As measured, MgS (halite structure, Fm-3m) has a refractive index of 2.27 (at 589 nm). As measured, MgS (rock-salt, Fm-3m) has an electronic permittivity of 5.11.
Q: What does DFT (r2SCAN) give for tetragonal MgS (P4_2/mnm, #136)?
A: The ⟨ε_∞⟩ is 3.619, the isotropically averaged refractive index n(λ → ∞) is 1.903 and the optical birefringence (extraordinary minus ordinary) is -0.003.

Q: What does DFT (r2SCAN) give for rhombohedral ordered Mg0.4Zn0.6S0.4Se0.6 (R3m, #160)?
A: The lowest optical-branch frequency at the BZ center (negative for an imaginary mode) is 34.59 cm-1.

Task: estimate the rVV10 result for trigonal GeZr4S3Se7 (P3m1, #156).
Answer: theoretical band gap 0.0 eV

Task: estimate the DFT (r2SCAN) result for Si3C2 (Cm) (-1.6% biaxial strain in the (001) plane).
Answer: theoretical band gap 0.0 eV

Q: What does hybrid DFT (HSE06) give for tetragonal Co3RuAl2 (P4mm, #99)?
A: The theoretical band gap is 0.0 eV.

Task: estimate the SCAN+rVV10 result for OsN2 (Pnnm).
Answer: DOS within ~0.2 eV of E_F 0.203 states/eV per atom

Q: What does WC give for hexagonal NbCuSn (P6_3/mmc, #194)?
A: The DOS within ~0.2 eV of E_F is 0.927 states/eV per atom.

Q: What does RS-DDH give for rhombohedral HgSnCl6 (R-3, #148)?
A: The theoretical direct band gap is 3.302 eV.

Task: estimate the r2SCAN+rVV10 result for tetragonal CrRh4CuGa2 (P4/mmm, #123).
Answer: theoretical band gap 0.0 eV

Q: What does MACE-MPA-0 (machine-learned potential) give for trigonal Ga5Al3N7P (P3m1, #156)?
A: The lowest optical-branch frequency at the BZ center (negative for an imaginary mode) is 50.65 cm-1.

Q: What does r2SCAN+rVV10 give for ZnCo3N (Pm-3m)?
A: The net magnetic moment μ is 0.7 Bohr magnetons per atom.

Q: What does DFT-PBEsol give for hexagonal Sc3Rh3Ge2Si (P-62m, #189)?
A: The average volume per atom is 16 Å³/atom.

Q: What does DFT-PBEsol give for tetragonal Ba2SbBr (P4/mmm, #123) (on the lattice of Sr2SbBr) (remark: without LO-TO splitting)?
A: The maximum zone-center phonon frequency (no LO-TO splitting) is 158 cm-1.

Task: estimate the PET-OMat-S (machine-learned potential) result for triclinic Na2BeGeSe3S (P1, #1) (+1.5% biaxial strain in the (001) plane, other dimensions held).
Answer: energy relative to the unstrained structure 2.773 meV per atom and average in-plane stress (σ_xx + σ_yy)/2 (tensile > 0) 1.204 GPa

Experiment gives SrCd (Pm-3m) a volume of 32.07 Å³/atom (diffraction).
Task: estimate the SCAN result for SrCd (Pm-3m).
Answer: average volume per atom 32 Å³/atom

Task: estimate the MS-B86bl result for orthorhombic ordered Sr0.5Ca0.5IrFeSi2 (C222, #21) (remark: doubtful: it includes the strain energy of another functional's geometry).
Answer: heat of formation -0.5 eV/atom

Task: estimate the WC result for hexagonal Ag2NiSi (P6_3/mmc, #194).
Answer: DOS within ~0.2 eV of E_F 0.461 states/eV per atom

Q: What does GFN1-xTB (tight binding) give for InB3N4 (P-43m)?
A: The C44 is 142.6 GPa, the Poisson's ratio ν_H in the Hill approximation is 0.287, the estimated Vickers hardness (empirical correlation) is 18.67 GPa, the longitudinal sound speed in the polycrystalline material is 8.971 km s⁻¹, the transverse acoustic velocity v_T in polycrystalline form is 4.902 km s⁻¹ and the Θ_D (elastic) is 807.1 K.

Task: estimate the SevenNet-0 (machine-learned potential) result for monoclinic Cu2CdSiSTe3 (Cm, #8).
Answer: lowest optical-branch frequency at the BZ center (negative for an imaginary mode) 36.44 cm-1

Q: What does DFT (r2SCAN) give for tetragonal ordered ZnS0.5Se0.25Te0.25 (I-42m, #121)?
A: The average volume per atom is 22 Å³/atom.

Q: What does Stillinger-Weber (force field) give for rhombohedral ordered Cd0.5Zn0.5S0.75Te0.25 (R3m, #160) (-2% biaxial strain in the (0001) plane)?
A: The energy relative to the unstrained structure is 10.59 meV per atom and the average in-plane stress (σ_xx + σ_yy)/2 (tensile > 0) is -3.577 GPa.

Task: estimate the SevenNet-l3i5 (machine-learned potential) result for tetragonal NaCaAsO4 (I-4, #82).
Answer: heat of formation -2.0 eV/atom

Q: What does DFT (r2SCAN) give for trigonal ordered Ga0.25Al0.75N (P3m1, #156) (at 10 GPa)?
A: The lowest optical-branch frequency at the BZ center (negative for an imaginary mode) is 131.6 cm-1, the isotropic average of the lattice thermal conductivity tensor at 300 K is 195.5 W/mK, the basal-plane (⊥ c) lattice thermal conductivity at T = 300 K is 240.2 W/mK, the κ_L along the c axis at 300 K is 106.3 W/mK and the isotopically pure lattice thermal conductivity κ_pure at 300 K, averaged over x, y and z is 205.1 W/mK.

Q: What does SevenNet-0 (machine-learned potential) give for Y3Zn2Al (P4/mmm)?
A: The average volume per atom is 23 Å³/atom.

Q: What does DFT (LDA) give for triclinic Ag2TlGaSSe3 (P1, #1)?
A: The average volume per atom is 25 Å³/atom.

Task: estimate the PET-OMAD-S (machine-learned potential) result for tetragonal ZrAuAl2 (P4/mmm, #123).
Answer: polycrystalline shear modulus in the Voigt-Reuss-Hill approximation 60.53 GPa, Young's modulus (Voigt–Reuss–Hill average) 155.2 GPa, C11 182.8 GPa, C12 97.51 GPa, C13 84.69 GPa and C33 171.9 GPa

Q: What does MACE-MPA-0 (machine-learned potential) give for ScZrSnC (P63mc)?
A: The C44 is 76.50 GPa, the Poisson's ratio ν_H in the Hill approximation is 0.238, the longitudinal sound speed in the polycrystalline material is 5.990 km s⁻¹, the transverse acoustic velocity v_T in polycrystalline form is 3.511 km s⁻¹ and the Θ_D (elastic) is 442.2 K.

Q: What does r2SCAN+rVV10 give for SnGeSb2Se5 (R3m) (remark: without LO-TO splitting)?
A: The maximum zone-center phonon frequency (no LO-TO splitting) is 210 cm-1.

Q: What does hybrid DFT (HSE06) give for tetragonal AgGa5S4Se4 (P-42m, #111)?
A: The average volume per atom is 24 Å³/atom.

Q: What does DFT-PBEsol give for tetragonal LaAuGa3 (I4mm, #107)?
A: The c-axis resistivity–mean free path product is 23.53 10⁻¹⁶ Ω m².

Task: estimate the hybrid DFT (HSE06) result for In4S2Te3Se (P1) (-2% biaxial strain in the (010) plane).
Answer: theoretical direct band gap 1.825 eV, energy relative to the unstrained structure 2.759 meV per atom and average in-plane stress (σ_xx + σ_yy)/2 (tensile > 0) -0.684 GPa

Q: What does PET-OMAD-S (machine-learned potential) give for monoclinic CaLa3Pd2Zn4 (C2, #5)?
A: The average volume per atom is 22 Å³/atom.